| formula | symmetry | system | method | remark | E_form [eV per atom] | observed |
|---|---|---|---|---|---|---|
| tetragonal Pt8Si3Ge | P4/mmm | - | r2SCAN+D3(BJ)-ATM | - | -0.69 | - |
| Bi4Sb2Se6Te3 | - | 2D form | PBE | - | -0.27 | - |
| wurtzite GaN | - | - | revPBE+D3(BJ) | doubtful: it includes the strain energy of another functional's geometry | -0.66 | formation enthalpy -100 kJ/mol |
| monoclinic Si5GeN8 | Pm | - | MACE-MPA-0+D3(BJ) (machine-learned potential) | - | -1.10 | - |
| PbHfSi3O9 | P-6c2 | - | PBEsol | - | -2.82 | - |
| B20 MnSi | - | - | PET-OMat-S (machine-learned potential) | - | -0.49 | formation enthalpy -14.48 kcal/mol, or -0.314 eV/atom (298 K) |
| monoclinic Lu4S5O | C2 | - | PBEsol | - | -2.23 | - |
| tetragonal perovskite RuSrO3 | I4/mcm | - | r²SCAN | doubtful: it includes the strain energy of another functional's geometry | -2.04 | - |
| Sb2Te3 | - | 2D form | PBEsol | - | -0.04 | - |
| trigonal SnGe3 | P-3m1 | - | PET-OMat-S (machine-learned potential) | - | 0.04 | - |
| triclinic V2TiHfO8 | P1 | - | PBEsol | - | -2.83 | - |
| rhombohedral Sn2CdZnO6 | R3 | - | MACE-MPA-0 (machine-learned potential) | - | -1.62 | - |
| wurtzite ZnO | P63mc | - | PBE | - | -1.42 | formation enthalpy -85 kcal/mol (298 K) |
| monoclinic Ti2ZrHfSi4 | Pm | - | PET-OMat-S (machine-learned potential) | - | -0.80 | - |
| monoclinic TiHf2C3 | P2/m | - | PBEsol | - | -0.95 | - |
| As2SSe2 | Cm | - | MACE-MPA-0+D3(BJ) (machine-learned potential) | - | -0.15 | - |
| monoclinic CuNi3Pt2 | P2/m | - | PBEsol | doubtful: it includes the strain energy of another functional's geometry | -0.04 | - |
| HfZrAu3In3 | Fmm2 | - | r²SCAN | - | -0.36 | - |
| NbWSe4 | Cm | sheet, 1 layer | optB88-vdW | doubtful: it includes the strain energy of another functional's geometry | -0.57 | - |
| hexagonal InTe | P63/mmc | - | r2SCAN+rVV10 | doubtful: it includes the strain energy of another functional's geometry | -0.43 | InTe (I4/mcm): formation enthalpy -17.2 kcal/mol (298 K) |
| rhombohedral SnMgO3 | R32 | - | r2SCAN+D3(BJ) | - | -2.40 | - |
| MoAl12 | Im-3 | - | PET-OMAD-S (machine-learned potential) | - | -0.10 | - |
| orthorhombic Al2Ti | Cmmm | - | PBEsol | - | -0.44 | - |
| scheelite-type TcKO4 | I41/a | - | PBEsol | - | -1.81 | formation enthalpy -1022 kJ/mol (assessed cycle from measured solution and combustion enthalpies) |
| 6R-PbI2 | - | - | revPBE+D3(BJ) | - | -0.98 | PbI2 (P-3m1): formation enthalpy -175.5 kJ/mol (standard enthalpy quoted from a thermochemical table) |
| trigonal Ge2P2Te | P-3m1 | - | PBE+D3(BJ) | - | 0.10 | - |
| orthorhombic VWO4 | Cmmm | - | PBE | - | -2.12 | - |
| trigonal Nb3WTa2C3N3 | P31m | - | WC | doubtful: it includes the strain energy of another functional's geometry | -0.85 | - |
| In3GaN2As2 | Pm | - | SevenNet-l3i5 (machine-learned potential) | - | 0.07 | - |
| rhombohedral Fe2BiLaO6 | R3 | - | PBEsol | - | -1.90 | - |
| Cd4HfSnO8 | P2/m | - | MACE-MPA-0 (machine-learned potential) | - | -1.84 | - |
| orthorhombic MoWSe4 | Pmma | - | r2SCAN+rVV10 | doubtful: it includes the strain energy of another functional's geometry | -0.68 | - |